CsFeTaTe4 (space group I-4)
functional: r²SCAN
largest atomic moment: 3.30 μB
magnetisation: 0.00 T
lead of parallel spins over the best other order: -13 meV per magnetic atom

GaMnBi2O6 (space group P1, No. 1)
functional: r2SCAN+U+rVV10
largest atomic moment: 3.32 μB
magnetisation: 0.38 T
lead of parallel spins over the best other order: 3 meV per magnetic atom

CrF4 (chromium tetrafluoride) (space group I41, No. 80)
functional: r2SCAN+U
largest atomic moment: 1.55 μB
magnetisation: 0.33 T
lead of parallel spins over the best other order: 2 meV per magnetic atom

CeB2C2 (space group P4/mbm, No. 127)
functional: r²SCAN
largest atomic moment: 0.80 μB
size of the spin polarisation at Fermi level: 0.0 %
experimental value: ordered moment = 1.5 μB (for Ce, 4.7 K, neutron powder diffraction)

AlNiLi2O4 (space group P2/c, No. 13)
functional: r2SCAN+U
largest atomic moment: 0.97 μB
magnetisation: 0.00 T
lead of parallel spins over the best other order: -8 meV per magnetic atom

Sr2CaCr2O5 (space group Immm)
functional: r²SCAN
largest atomic moment: 2.67 μB
magnetisation: 0.00 T
lead of parallel spins over the best other order: -338 meV per magnetic atom

Rb2MnBrCl4 (space group P4/mmm)
functional: r2SCAN+U+rVV10
largest atomic moment: 3.74 μB
magnetisation: 0.00 T
lead of parallel spins over the best other order: -61 meV per magnetic atom

CoCsO2 (space group I-42d, No. 122)
functional: r2SCAN+U+rVV10
largest atomic moment: 2.72 μB
magnetisation: 0.00 T
lead of parallel spins over the best other order: -302 meV per magnetic atom
experimental value: CoCsO2 (Cmce): ordered moment = 2.628 μB (for Co, 300 K, neutron powder diffraction)